First-principles data

Q: What does MN12-SX give for Bi2S3 (#159) (-0.8% isotropic strain within the (0001) plane)?
A: The calculated direct band gap is 1.772 eV.
In the lab, Bi2S3 (Pnma) shows a smallest direct gap of 1.7 eV (electrodeposited film).

Task: estimate the r2SCAN+rVV10 result for Te2PtS6 (#12).
Answer: calculated direct band gap 0.996 eV

Task: estimate the mBEEF result for PbSiTeO6 (#188).
Answer: calculated direct band gap 3.224 eV

Task: estimate the DD-PBE0 result for K2CaI4 (I4/mmm).
Answer: calculated direct band gap 5.739 eV

Task: estimate the HSE06+D3(BJ) result for C4H6I2N2Zn (#63) (P = 2 GPa).
Answer: calculated direct band gap 4.853 eV

Task: estimate the GLLB-SC result for SNF3 (Pnma).
Answer: calculated direct band gap 7.356 eV

Task: estimate the DFT-HSE06 result for AgBC4PN3 (#160).
Answer: calculated direct band gap 5.216 eV

Task: estimate the DFT-HSE06 result for Sr2PtNiO6 (R-3).
Answer: calculated direct band gap 0.836 eV

Task: estimate the M06-SX result for Ga3BP4 (#121).
Answer: calculated direct band gap 1.925 eV

Q: What does HSE06+D3 give for Lu2S3 (#166) (+2% isotropic strain within the (0001) plane)?
A: The calculated direct band gap is 3.600 eV, the hole effective mass mh* harmonically averaged over directions is 0.825 m0, the strain energy is 7.526 meV per atom and the average in-plane stress (tensile positive) is 2.389 GPa.

Task: estimate the DFT-r2SCAN result for Zr3TiS8 (R-3m).
Answer: calculated direct band gap 0.850 eV

Task: estimate the HSE06+D3(BJ) result for SbI2 (#12).
Answer: calculated direct band gap 0.989 eV

Q: What does DFT-r2SCAN give for Ca3STe2 (#164)?
A: The calculated direct band gap is 2.782 eV.

Task: estimate the M06-SX result for Bi2Ge3O9 (#176) (+0.5% isotropic strain within the (0001) plane).
Answer: calculated direct band gap 4.901 eV

Q: What does PBE0 give for In3PAs2 (#119)?
A: The calculated direct band gap is 1.013 eV.
In the lab, In3PAs2 (alloy, F-43m) shows a band gap of 0.7 eV (0 K, transmission edge and photoluminescence).

Q: What does DFT-HSE06 give for Mg2CdZnS4 (P3m1)?
A: The calculated direct band gap is 3.035 eV and the hole effective mass mh* harmonically averaged over directions is 0.684 m0.